{"formula": "beta-zirconium nitride chloride", "case": "neutral O at an interstitial site (O(i)), 24-atom simulation cell", "xc": "PBE0@PBE", "calculated largest spacing between adjacent energy levels near the Fermi level [eV]": 3.808, "calculated HOMO-LUMO energy gap ΔE_HL [eV]": 3.808, "experimental value": "undoped ZrNCl (R-3m): band gap = 2.5 eV"}
{"formula": "CdZn3O4", "sg": "P3m1", "case": "(11-20) surface, 5.0 Å film", "xc": "PBE", "mean NN distance [Å]": 1.949, "distance between the top and bottom atomic planes of the slab [Å]": 3.753, "closest atom–atom distance [Å]": 1.879}
{"formula": "AsO4Sb", "case": "substitutional F impurity at the O site (F(O)) (site 3 of 3) in a sheet, 1 out of 16", "xc": "HSE06@PBE", "remark": "doubtful", "EA [eV]": 4.73}
{"formula": "ZrSn2S5Se", "sg": "P3m1", "case": "Bi substituting for Se, 1 in 4", "xc": "r2SCAN+D3(BJ)", "a-axis lattice constant [Å]": 3.677, "c-axis length [Å]": 18.21, "mean dopant–neighbour distance over the 3 closest atoms [Å]": 3.022, "relative change in mean atomic volume [%]": 0.985}
{"formula": "GeSb2Se4", "sg": "R3m, no. 160", "case": "neutral Se vacancy defect (Vac(Se)) (next to 6 Sb), 28-atom cell, chemical potentials of the pure elements", "xc": "PET-MAD-S 1.6 (machine-learned potential)", "remark": "doubtful: it includes the strain energy of another functional's geometry", "defect formation energy [eV]": 1.67}
{"formula": "Be4CdCu", "sg": "F-43m, no. 216", "xc": "PBEsol", "remark": "doubtful", "DOS within ~0.4 eV of E_F [states/eV per atom]": 0.152}
{"formula": "CdS (cadmium sulfide)", "sg": "I4/mmm, no. 139", "case": "substitutional Al impurity at the Cd site (Al(Cd)), +3% biaxial strain in the (001) plane, 1/16 doping", "xc": "SCAN", "calculated HOMO-LUMO energy gap ΔE_HL [eV]": 0.000}
{"formula": "GeSb2Se2Te2", "sg": "R3m, no. 160", "case": "sheet, 1L", "xc": "LDA", "formation energy [eV per atom]": 0.02}
{"formula": "CrSBr", "sg": "Pmmn", "xc": "MACE-MPA-0 (machine-learned potential)", "remark": "doubtful: it includes the strain energy of another functional's geometry", "formation energy [eV per atom]": -0.83}
{"formula": "S3SeSnTi", "sg": "Ima2, no. 46", "case": "neutral antisite Sn on the Se sublattice (Sn(Se)), 24-atom simulation cell", "xc": "PBE", "mean radial displacement of the defect's first coordination shell (positive outward) [Å]": 0.275, "maximum change in position of a host atom [Å]": 0.497}
{"formula": "C2CrTi(11-20)", "sg": "R-3m, no. 166", "case": "thickness t = 8.8 Å", "xc": "r2SCAN", "remark": "doubtful", "work function [eV]": 4.39}
{"formula": "monoclinic Li2MnO3", "case": "neutral Li vacancy defect (Vac(Li)) (site 3 of 3), 36-atom simulation cell", "xc": "LDA", "mean radial displacement of the defect's first coordination shell (positive outward) [Å]": 0.044, "maximum change in position of a host atom [Å]": 0.097}
{"formula": "GeSb2Te4 (GST124)", "sg": "R3m, no. 160", "xc": "r2SCAN+rVV10", "calculated largest spacing between adjacent energy levels near the Fermi level [eV]": 0.275, "calculated HOMO-LUMO energy gap ΔE_HL [eV]": 0.275}
{"formula": "ordered Ge0.5Si0.5C", "sg": "P-4m2, no. 115", "case": "substitutional Ga impurity at the Ge site (Ga(Ge)), 1 out of 8", "xc": "r2SCAN", "ΔE_sub [eV]": 1.12}
{"formula": "RbNbO3 (rubidium niobate)", "sg": "P4mm, no. 99", "case": "neutral Rb vacancy defect (Vac(Rb)), 30-atom cell, chemical potentials of the pure elements", "xc": "PET-OMat-S+D3(BJ) (machine-learned potential)", "defect formation energy [eV]": 4.10}
{"formula": "PtPdSe2S2", "sg": "Pc", "xc": "LDA", "remark": "doubtful: the gap is so narrow that the bands may be crossed or inverted", "calculated smallest direct gap [eV]": 0.708}